Computed values

When Zr3Fe6Sn2C (space group P-3m1) is calculated with DFT (PBEsol), the crystallographic density Dx is 8.782 g/cm³, the average distance from each atom to its closest neighbor is 2.411 Å, the unit-cell parameter a is 4.284 Å, the c-axis length is 10.21 Å and the d_avg (Zr site to first-shell neighbours) is 2.548 Å.
When CaCu5-type LaNi5 (space group P6/mmm) is calculated with r2SCAN meta-GGA, the DOS within ~0.2 eV of EF is 0.689 states/eV per atom, the spin polarization ratio near the Fermi energy is -55.71 % and the maximum local spin moment is 0.427 Bohr magnetons.
We ran DFT (PBEsol) on B2 cobalt monosilicide and found that its V/N is 10.4 A^3/atom.
When AlB2N3 (space group R32) is calculated with HSE06 hybrid DFT, the calculated direct gap Eg,dir is 3.472 eV.
When Hf2TiNiSi4 (space group Pm) (under +5.4% shear between [100] and [010]) is calculated with r2SCAN meta-GGA, the DOS within ~0.2 eV of EF is 0.519 states/eV per atom, the strain-induced change in total energy is 12.51 meV atom⁻¹ and the shear stress τ is 4.719 GPa.
When chromium sesquioxide (Cr2O3) (space group R-3c) (under biaxial strain of -0.5% in the (0001) plane) is calculated with PET-OMat-S (machine-learned potential), the strain-induced change in total energy is 0.577 meV atom⁻¹ and the mean biaxial stress (tension positive) is -1.797 GPa.
We ran PBE0@PBE on MgTaNbO6 (space group P-421m) (under biaxial strain of -3.6% in the (001) plane) and found that its calculated direct gap Eg,dir is 5.424 eV.
When Si2C3 (space group I-4m2) (-1.2% uniaxial strain along [001]) is calculated with r2SCAN meta-GGA, the strain-induced change in total energy is 1.919 meV atom⁻¹ and the longitudinal stress in uniaxial tension (+) or compression (−) is -5.335 GPa.
We ran r2SCAN meta-GGA on copper(II) sulphide (CuS) (space group P42/mmc) (uniaxial [110] strain of +3%, laterally clamped) and found that its average distance from each atom to its closest neighbor is 2.306 Å, its min. S–1NN distance is 2.306 Å and its longest center-to-vertex distance in the S coordination polyhedron is 2.306 Å.
We ran MACE-MPA-0+D3(BJ) (machine-learned potential) on Mo4S7Se (space group P3m1) (at a pressure of 4 GPa) and found that its V/N is 17.2 A^3/atom.
When Fe5Si3 (space group P63/mcm) (-2% biaxial strain in the (0001) plane) is calculated with RPBE, the DOS within ~0.4 eV of EF is 0.820 states/eV per atom, the spin polarization ratio near the Fermi energy is -46.68 % and the maximum local spin moment is 1.816 Bohr magnetons. Experiment gives unstrained Fe5Si3 (D8_8 (Mn5Si3 type), P63/mcm) an ordered moment of 1.55 μB (for Fe, 0 K, 6g site).
We ran DFT (PBEsol) on Sn2Ge3Si3 (space group P3m1) (remark: doubtful: it includes the strain energy of another functional's geometry) and found that its ΔHf is 0.10 eV per atom.
When SnSi6Ge7 (space group C2) (under biaxial strain of +1% in the (100) plane) is calculated with DFT (PBEsol), the longest center-to-vertex distance in the Si coordination polyhedron is 2.432 Å and the strain component in the direction normal to (100) is -0.693 %.
We ran DFT (PBEsol) on wurtzite magnesium telluride (at a pressure of 3 GPa) and found that its volumetric change is -6.869 %.
When LaAgZnAs2 (space group P3m1) (under +3.6% shear between [1-100] and [0001]) is calculated with MACE-MPA-0 (machine-learned potential) (remark: without LO-TO splitting), the top zone-centre optical mode is 178 cm^-1.
When Ti8C5 (space group R-3m) (under biaxial strain of -2.25% in the (0001) plane) is calculated with GFN1-xTB (tight binding), the strain-induced change in total energy is 13.57 meV atom⁻¹ and the mean biaxial stress (tension positive) is -8.767 GPa.
When Hf2TiN3 (space group C2/m) (+3.6% uniaxial strain along [001]) is calculated with DFT (PBE), the V/N is 11.3 A^3/atom.
We ran MACE-MPA-0 (machine-learned potential) on a two-dimensional crystal of Bi4S3Te3 (in-plane strain: +0.8%, biaxial) and found that its strain-induced change in total energy is 0.841 meV atom⁻¹ and its avg. in-plane σ2D (tension > 0) is 0.537 N/m.
When Cd2Zn3O5 (space group R3m) is calculated with LAK, the calculated E_gap is 0.54 eV. Measurements on Cd0.4Zn0.6O (alloy, wurtzite, P63mc) find an optical gap of 2.95 eV (direct, electrodeposited polycrystalline film, optical transmission).
When GeSiO4 (space group Cmmm) (uniaxial strain ∥ [100]: +1.2%) is calculated with DFT (PBE), the lowest ω_opt(Γ) (< 0 if imaginary) is 188.1 cm^-1 and the mean electronic dielectric constant ε∞ is 3.954.
When PbAs2S4 (space group Pnma) is calculated with PET-OMat-S (machine-learned potential), the V/N is 23.8 A^3/atom. Experiment gives it a volume of 23.16 Å³/atom (diffraction).
When RbAlO2 (space group Fd-3m) is calculated with DFT (PBE), the electron effective mass m* is 0.39 m_e.
We ran r2SCAN meta-GGA on strontium hafnium oxide (SrHfO3) (space group P4/mbm) and found that its V/N is 13.6 A^3/atom.
We ran HSE06 hybrid DFT on Hf3Si3N8 (space group P31c) and found that its calculated direct gap Eg,dir is 3.754 eV.